DFT results

We ran WC on cubic BiRuO3 [Pm-3m] and found that its computed band-gap energy is 0.00 eV.

When hexagonal KSnAs [P6_3mc] is calculated with HSE06@PBE, the computed band-gap energy is 0.68 eV. Experiment gives it an optical gap of 0.65 eV (from a Tauc plot for an indirect gap, at an unstated temperature, by diffuse reflectance).

When monoclinic SrCaFeN2 [C2/m] (-2.25% axial strain in the [100] direction) is calculated with HSE06, the computed band-gap energy is 2.04 eV.

When orthorhombic Pb2CSn [Ama2] (under biaxial strain of +1.5% in the (001) plane) is calculated with HSE06, the computed band-gap energy is 0.00 eV.